DFT results

| Compound | Space group | measured | Functional | Result |
|---|---|---|---|---|
| Mg2SiO4 | Fd-3m | volume 9.36 Å³/atom (diffraction) | HSEsol | volume 9.2 Å³/atom |
| YScHfSe5 | #1 | - | r2SCAN+rVV10 | volume 25.9 Å³/atom |
| BaFeCoAs2 | #119 | - | r2SCAN meta-GGA | net magnetic moment 0.00 μB/atom |
| CrNi2Ga2 | #51 | - | r2SCAN meta-GGA | formation energy -0.23 eV/atom |
| LiBiO2(OH)2 | #14 | - | HSE06 hybrid DFT | theoretical band gap 2.25 eV |
| VW | #221 | - | r2SCAN meta-GGA | theoretical band gap 0.00 eV |
| Al2GeO5 | Cmcm | - | HSE06 hybrid DFT | theoretical band gap 6.11 eV |
| Al6Ge | #166 | - | r2SCAN meta-GGA | density 3.42 g/cm³; energy above competing phases 89 meV/atom; cohesive energy 3.54 eV/atom; states at Fermi level 0.38 per eV per atom |